First-principles data

- La4AgZn2Al (space group #5): GGA-PBEsol atomic volume 26 Å³/atom
- CO2 (space group #136), at 1 GPa: HSE06+D3 wavenumber of the lowest-lying optical phonon at the Brillouin zone centre (negative if imaginary) 101.3 cm^-1
- Ti6In2N (space group #164): GGA-PBEsol (remark: without LO-TO splitting) highest Γ-point phonon frequency 575 cm^-1
- La2Zr2O7 (space group #4): GGA-PBEsol electron effective mass m* 2.14 mₑ
- HfZn3AlGa2 (space group #1): MS-B86bl electronic density of states near the Fermi level (within about 0.4 eV) 0.283 states/eV per atom
- rock-salt CdO, -2% biaxial strain in the (001) plane: vdW-DF3-opt2 atomic volume 13 Å³/atom; vs expt.: unstrained CdO (Fm-3m): volume = 12.94 Å³/atom (diffraction)
- hexagonal InGaO3 (space group #194), +3.38% shear strain between [11-20] and [0001]: DD-r2SCANH theoretical band gap 4.1 eV; vs expt.: unstrained InGaO3 (β-Ga2O3 type, C2/m): band gap = 3.3 eV (approximate)
- Ba2TlPCl2 (space group #187), +1.5% biaxial strain in the (0001) plane: MS2 electron effective mass m* 0.44 mₑ